Computed values

Calculations on At2CsFr (space group #123) (ε_biax = +1.6% in the (001) plane, all other strains zero) with optB86b-vdW yield a theoretical band gap of 2.67 eV. Calculations on Cu2InO4Y (space group #187) (periodic 2/2 multilayer) with DFT (PBEsol) yield a theoretical band gap of 0.48 eV. With GW (G0W0@r2SCAN), we obtain for BaO4Y2 (space group #63) (with the lattice vectors of BaLa2O4) a theoretical band gap of 4.72 eV. Calculations on AuCa2P2Pd (space group #38) with BLYP yield a theoretical band gap of 0.00 eV. Calculations on MoRuZr2 (space group #225) with hybrid DFT (HSE06) yield a theoretical band gap of 0.00 eV. Calculations on CaO3Zn2 (space group #186) with hybrid DFT (HSE06) yield a theoretical band gap of 2.94 eV. With PBEsol0, we obtain for ZnHfO3 (space group R-3) a theoretical band gap of 6.53 eV. Calculations on TiSiC2 (space group P3m1) (at 12 GPa) with DFT (PBEsol) yield a theoretical band gap of 0.87 eV. With DD-r2SCANH, we obtain for Li2Sr2PSb (space group P-6m2) (on the lattice of Li2Sr2PAs) a theoretical band gap of 1.65 eV. With r2SCAN+rVV10, we obtain for Ga2SeTe (space group #160) a theoretical band gap of 0.86 eV. In experiments on GaTe0.5Se0.5 (alloy, monoclinic, C2/m), the band gap is 1.8 eV (nanostructure, photoluminescence). With hybrid DFT (HSE06), we obtain for Pd3Rh (space group #221) a theoretical band gap of 0.00 eV. Calculations on GeSi4C5 (space group I-4m2) (on the lattice of SnSi4C5) with r2SCAN0 yield a theoretical band gap of 3.12 eV. With hybrid DFT (HSE06), we obtain for PbS2 (space group #58) a theoretical band gap of 1.19 eV. Calculations on Pb2SSe3Sn2 (space group #25) (+1.5% [010] uniaxial strain, lateral dimensions fixed) with BEEF-vdW yield a theoretical band gap of 0.31 eV. With DFT (LDA), we obtain for 1T-HfSe2 (+2% [0001] uniaxial strain, lateral dimensions fixed) a theoretical band gap of 0.37 eV. Experimentally, unstrained HfSe2 (1T octahedral layered, P-3m1) has a band gap of 1.13 eV. Calculations on AgCuFr2Te4Ti (space group #21) with DD-RSH-CAM yield a theoretical band gap of 2.24 eV.